{"compound": "rhombohedral C1 Cr1 Nb1 Si1", "space_group": "R3m, #160", "system": "-2.4% biaxial strain in the (0001) plane", "method": "PET-OMat-S (machine-learned potential)", "atomic volume [Å3/atom]": 12}
{"compound": "novgorodovaite (CaCH2O3Cl)", "method": "DFT (r2SCAN)", "atomic volume [Å3/atom]": 12, "lab value": "volume = 11.88 Å³/atom (diffraction)"}
{"compound": "Sn2SSe", "space_group": "Pmm2", "method": "PET-OMAD-S (machine-learned potential)", "atomic volume [Å3/atom]": 25}
{"compound": "tetragonal Mo1 O6 Re1", "space_group": "P4/nmm, #129", "system": "-3% biaxial strain in the (001) plane", "method": "MACE-MPA-0 (machine-learned potential)", "atomic volume [Å3/atom]": 14}
{"compound": "8H-ZnS", "space_group": "P63mc", "system": "at 2 GPa", "method": "SevenNet-0+D3(BJ) (machine-learned potential)", "atomic volume [Å3/atom]": 19, "lab value": "ZnS (8-layer polytype, P63mc) at ambient pressure: volume = 19.71 Å³/atom (diffraction)"}
{"compound": "trigonal Mo2 W1", "space_group": "P-3m1, #164", "method": "PET-MAD-S 1.6 (machine-learned potential)", "atomic volume [Å3/atom]": 16}
{"compound": "rhombohedral In1 O4 Sc1 Zn1", "space_group": "R3m, #160", "system": "+1% biaxial strain in the (0001) plane", "method": "MACE-MPA-0+D3(BJ) (machine-learned potential)", "atomic volume [Å3/atom]": 13}
{"compound": "rock-salt scandium monoselenide", "space_group": "Fm-3m, #225", "system": "+1.6% uniaxial strain along [111]", "method": "WC", "atomic volume [Å3/atom]": 20, "lab value": "unstrained ScSe (Fm-3m): volume = 20.09 Å³/atom (diffraction)"}
{"compound": "Sn3SiGe4", "space_group": "Cm", "system": "-2.25% uniaxial strain along [010]", "method": "DFT (PBEsol)", "atomic volume [Å3/atom]": 26}
{"compound": "trigonal Fe2 Mn1 Pd1", "space_group": "P3m1, #156", "system": "+2% biaxial strain in the (0001) plane", "method": "DFT (PBEsol)", "remark": "not the ground state; doubtful", "atomic volume [Å3/atom]": 12}
{"compound": "hexagonal BaZrSe3", "space_group": "P63/mmc", "system": "at 2 GPa", "method": "DFT (PBE)", "atomic volume [Å3/atom]": 28}
{"compound": "Ag2MgHgAs2S6", "space_group": "P1", "method": "PET-MAD-S 1.6 (machine-learned potential)", "atomic volume [Å3/atom]": 23}
{"compound": "monoclinic Cd7 S1 Se1 Te5", "space_group": "Cm, #8", "method": "WC", "atomic volume [Å3/atom]": 31}
{"compound": "trigonal Cd1 Mg1 O4 Zn2", "space_group": "P3m1, #156", "method": "CHGNet 0.3.0 (machine-learned potential)", "atomic volume [Å3/atom]": 14}
{"compound": "cubic TiO2 (titania)", "space_group": "Fd-3m, #227", "system": "+0.75% biaxial strain in the (001) plane", "method": "DFT (PBE)", "atomic volume [Å3/atom]": 25, "lab value": "unstrained TiO2 (P42/mnm): volume = 10.38 Å³/atom (diffraction)"}
{"compound": "PtCu2Ga2", "space_group": "R3m", "method": "PET-OMat-S (machine-learned potential)", "atomic volume [Å3/atom]": 14}
{"compound": "rhombohedral Bi2 Fe1 O6 Sn1", "space_group": "R3, #146", "method": "DFT (PBEsol)", "atomic volume [Å3/atom]": 13}
{"compound": "Nb2C", "space_group": "P-3m1", "system": "-0.5% biaxial strain in the (0001) plane", "method": "DFT (PBE)", "atomic volume [Å3/atom]": 14}
{"compound": "rhombohedral Br3 Cl3 Cs2 Pb2", "space_group": "R-3m, #166", "system": "+2% biaxial strain in the (0001) plane", "method": "rev-vdW-DF2", "atomic volume [Å3/atom]": 41}
{"compound": "rhombohedral N5 Ti4 Zr1", "space_group": "R-3m, #166", "method": "DFT (PBE)", "atomic volume [Å3/atom]": 10}
{"compound": "orthorhombic Nb1 Si2 Zr1", "space_group": "Pmmm, #47", "method": "DFT (r2SCAN)", "atomic volume [Å3/atom]": 17}
{"compound": "body-centered cubic aluminum", "method": "DFT (PBEsol)", "atomic volume [Å3/atom]": 17, "lab value": "Al (Fm-3m): volume = 16.41 Å³/atom (diffraction)"}
{"compound": "monoclinic Er1 Mn8 Si3", "space_group": "C2/c, #15", "method": "DFT (PBE)", "atomic volume [Å3/atom]": 13}
{"compound": "orthorhombic C1 N3 Ta2 W2", "space_group": "Imm2, #44", "system": "-1.2% uniaxial strain along [100]", "method": "DFT (PBEsol)", "atomic volume [Å3/atom]": 10}
{"compound": "trigonal Nb1 S1 Se3 W1", "space_group": "P3m1, #156", "method": "rev-vdW-DF2", "atomic volume [Å3/atom]": 21}
{"compound": "monoclinic Al2 As1 In1 Sb2", "space_group": "Cm, #8", "method": "DFT (LDA)", "atomic volume [Å3/atom]": 28}
{"compound": "cubic Nb1 O6 Sn1 Sr1 Ti1", "space_group": "F-43m, #216", "system": "+1.5% biaxial strain in the (001) plane", "method": "PET-OMAD-S (machine-learned potential)", "atomic volume [Å3/atom]": 13}
{"compound": "zinc-blende indium(III) phosphide", "system": "+0.75% uniaxial strain along [110]", "method": "Vashishta (force field)", "atomic volume [Å3/atom]": 25, "lab value": "unstrained InP (F-43m): volume = 25.27 Å³/atom (diffraction)"}
{"compound": "rhombohedral Ga2 In1 O6 Sc1", "space_group": "R3, #146", "system": "-1% uniaxial strain along [1-100]", "method": "DFT (PBEsol)", "atomic volume [Å3/atom]": 11}
{"compound": "tetragonal Ba2 Bi1 O6 Ta1", "space_group": "P4/mmm, #123", "method": "DFT (PBE)", "atomic volume [Å3/atom]": 16}
{"compound": "orthorhombic Ba2 O6 Pb1 Ti1", "space_group": "Amm2, #38", "system": "-3% uniaxial strain along [100]", "method": "DFT (PBEsol)", "atomic volume [Å3/atom]": 14}
{"compound": "cubic As1 Nb1 Se8 Tl6", "space_group": "P-43m, #215", "system": "-3% biaxial strain in the (001) plane", "method": "PET-OMAD-S (machine-learned potential)", "atomic volume [Å3/atom]": 28}